Simulation summary

According to r2SCAN+U, Ti3Ba2O8 (Pba2) (non-spin-polarized) has a volume of 16.8 Å³/atom.
At the r2SCAN+rVV10 level, Ba2(PO4)I (Pbca) shows a volume of 22.3 Å³/atom.
According to r2SCAN meta-GGA, TiGa3 (Pm-3m) has a volume of 15.4 Å³/atom. In experiments on TiGa3 (I4/mmm), the volume is 15.75 Å³/atom (diffraction).
At the r2SCAN meta-GGA level, Ta3TiO6 (R-3) shows a volume of 13.0 Å³/atom.